First-principles data

## hcp Re, H_i^0 defect, 48-atom cell
GGA-PBEsol results
average DOS within approximately ±0.4 eV of the Fermi level: 0.787 states/eV per atom

## ordered Ge0.5Si2.5N4 (space group I-4), Vac_Si^0 defect (site 2 of 2), 28-atom cell
r²SCAN results
net spin magnetic moment per cell: 4 Bohr magnetons
largest local magnetic moment (spin contribution): 0.541 Bohr magnetons

## NiFe(11-20) surface (space group P-6m2), 7.4 Å film
GGA-PBE results
work function: 3.87 eV

## LiRh(11-20) surface (space group P-6m2), 6.6 Å film
MACE-MPA-0 (machine-learned potential) results
surface formation energy: 1.53 J m-2

## AuCuSb (space group Pmm2), neutral Sb vacancy (next to 6 Au and 3 Cu), 24-atom cell, from the pure elements
GGA-PBEsol results
E_form: 0.99 eV

## perovskite KMgF3 (space group Pm-3m)
GGA-PBEsol results
direction-averaged optical dielectric constant: 2.119
n_avg (long-wavelength limit, mean over directions): 1.456
extraordinary minus ordinary refractive index: 0.000
measured: electronic permittivity = 2.04 (cubic perovskite), refractive index = 1.404 (powder, at 589 nm, grain immersion)

## CrFeB4 (space group P-6m2), Vac_B^0 defect (site 1 of 2), 24-atom cell
GGA-PBE results
remark: doubtful
net spin magnetic moment per cell: 2.373 Bohr magnetons

## ordered Sc2S1.5Se1.5, 2D sheet
GGA-PBE results
EA: 4.99 eV

## SrSi2(001) surface (space group P4132), 9.7 Å film
r²SCAN results
work function: 3.58 eV

## HfWTi2O8 (space group Cmm2), neutral Hf-on-Ti antisite (site 1 of 2), 24-atom cell
PBE+U results
average DOS within approximately ±0.4 eV of the Fermi level: 0.294 states/eV per atom
near-EF spin polarization: 46.19 %
net spin magnetic moment per cell: 2.01 Bohr magnetons
largest local magnetic moment (spin contribution): 0.728 Bohr magnetons

## Y2Si3N4O3 (space group P-421m), (100) surface, 11.5 Å film
GGA-PBE results
calculated direct band gap: 1.654 eV

## HfSSe, Vac_Hf^0 defect in a sheet, 36-atom cell
GGA-PBEsol results
E_vac − E_VBM: 6.16 eV

## GaNO4(100) surface (space group I-4), 9.1 Å film
SevenNet-0 (machine-learned potential) results
surface formation energy: -0.70 J m-2

## Pb2AlNbO6 (space group P4/mmm), Pb_Al^0 defect, 40-atom cell
GGA-PBEsol results
remark: doubtful
net spin magnetic moment per cell: 0.099 Bohr magnetons
largest local magnetic moment (spin contribution): 0.022 Bohr magnetons

## In3Al3P3Sb2As(10-10) surface (space group P31m), 6.3 Å film
r²SCAN results
EA: 4.51 eV

## beta-Co(001) surface, 8.7 Å film
GGA-PBE results
average DOS within approximately ±0.2 eV of the Fermi level: 1.118 states/eV per atom
near-EF spin polarization: -74.22 %
largest local magnetic moment (spin contribution): 1.852 Bohr magnetons